CaC5H2O4N2·H2O (P21/c): calculated and measured properties

### Volume
| source | value | notes |
|---|---|---|
| DFT-r2SCAN | 9.77 Å³/atom | calculated |
| r2SCAN+rVV10 | 9.51 Å³/atom | calculated |
| experiment | 9.88 Å³/atom | 295 K, diffraction |